According to HSE06, PtBa2H6 (space group Cmce) has a theoretical min. direct gap of 2.72 eV and a theoretical band gap in the presence of spin-orbit coupling of 2.62 eV.
At the diffusion Monte Carlo on cohesion (with LDA's fixed nodes) level, wurtzite SiC shows an E_coh (DMC) of 6.48 eV atom⁻¹. In the lab, SiC (phase not stated) shows a cohesive energy of 6.15 eV per atom.
According to r2SCAN+U, Ti3Fe9O16 (space group P-1) has a maximum magnetic moment on an individual atom of 3.75 Bohr magnetons, a magnetization of 0.08 T and an energy gain of the FM state over the most stable alternative spin configuration of -76 meV per magnetic atom.
According to r2SCAN, AlNi3Y4 (space group Pmm2) has a mean atomic volume of 21.2 A^3/atom.
At the r2SCAN level, Ni8BaAs4 (1 0 1) (space group I4/m) (spin polarisation off) shows a surface energy γ of 1.31 J m⁻².
At the r2SCAN+U level, MgTi2O4 (space group I41/a) shows a maximum magnetic moment on an individual atom of 0.66 Bohr magnetons, a magnetization of 0.00 T and an energy gain of the FM state over the most stable alternative spin configuration of -10 meV per magnetic atom.
According to derived from diffusion Monte Carlo on cohesion (with LDA's fixed nodes) and from the RPA on formation and cohesion (on r2SCAN's orbitals), Ba3Si6O12N2 (space group P-3) has an amount by which the random phase approximation underestimates the cohesive energy of 0.24 eV atom⁻¹.
At the r2SCAN level, Zr3Y4O12 (space group P-1) shows a crystal density of 5.41 g/cc, a ΔE vs. competing phases of -13 meV per atom and a cohesive energy Ec of 7.39 eV atom⁻¹.
At the PBEsol level, In2Co (space group Fddd) shows an E_form of -0.02 eV atom⁻¹.
According to r2SCAN, RuFe3 (space group P-6m2) has a magnetization M of 0.00 μB per atom.
According to r2SCAN, ErPt3Ga2 (space group P63/mmc) has a mean atomic volume of 16.9 A^3/atom.
At the r2SCAN+rVV10 level, SnTe (space group Cmcm) shows an E_form of -0.26 eV atom⁻¹. As measured, SnTe (cubic, Fm-3m) has a formation enthalpy of -61.1 kJ/mol.
According to r2SCAN, FeCa2N2 (space group C2/m) has an E_form of -0.90 eV atom⁻¹.
At the r2SCAN+rVV10 level, TiSe3 (space group P2_1/m) shows a mean atomic volume of 21.8 A^3/atom.
According to r2SCAN, CaRh4Si3 (space group P4/mmm) has a crystal density of 7.07 g/cc, a cohesive energy Ec of 5.68 eV atom⁻¹ and a total DOS at the Fermi energy of 0.336 per eV per atom.
According to an optimally tuned hybrid with spin-orbit coupling, chalcopyrite GaCuS2 (space group I-42d) has a theoretical VBM–CBM gap of 2.37 eV. In experiments on GaCuS2 (I-42d), the band gap is 2.5 eV (10 K, free-exciton photoluminescence).